Simulation summary

CaZn$_{2}$Ge$_{2}$ [No. 129] was studied in PET-OMAD-S (machine-learned potential), where its lowest optical phonon at the zone centre (negative if imaginary) equals 32.99 cm⁻¹.
Ba2CoO4 [Pnma] was studied in GGA-PBEsol (remark: not the ground state), where its calculated widest gap near the Fermi level equals 0.356 eV and its calculated gap between filled and empty levels equals 0.246 eV.
The V$_{Se}^{0}$ defect (site 1 of 3) in a sheet of Ga$_{8}$Se$_{7}$S (32-atom cell) was studied in GGA-PBEsol, where its electron affinity equals 4.56 eV.
Within r²SCAN+rVV10, Cl substituting for O (site 1 of 3) in ScLuAl2O6 [P-3m1] (1 in 18) is found to have a net spin moment of the cell of 0.987 μB and a largest spin moment on one atom of 0.156 μB.
Within r²SCAN, the (010) WMo surface [No. 67] (8.9 Å film) (remark: doubtful: it includes the strain energy of another functional's geometry) is found to have a surface energy of 3.26 J/m2.
Within GGA-PBEsol, the Li$_{i}^{0}$ defect in BaTiO$_{3}$ [No. 6] (30-atom cell, from the pure elements) is found to have a formation energy of 0.62 eV.
Within GGA-PBEsol, In2NP [P3m1] is found to have a density of states within about 0.2 eV of the Fermi level of 0.127 states/eV per atom.
Within PET-OMAD-S (machine-learned potential), the (100) ZrTiSi$_{2}$ surface [No. 31] (5.6 Å film) is found to have a surface energy of 2.02 J/m2.
the (100) γ′-Cu$_{3}$Al surface (6.4 Å film) was studied in revPBE, where its density of states within about 0.2 eV of the Fermi level equals 0.439 states/eV per atom.
Within MACE-MPA-0 (machine-learned potential), Al2PAs [R-3m] is found to have a formation energy of -0.28 eV/atom.
Within GGA-PBEsol, an atomically thin sheet of MoSTe (under +1% of biaxial strain in its plane) (remark: doubtful) is found to have an electron affinity of 3.61 eV.
Within GGA-PBE, BaSiN$_{2}$ [No. 64] is found to have a calculated band gap of 2.87 eV. Experiment gives BaSiN2 (Cmce) an optical gap of 4.1 eV (roughly, at an unstated temperature).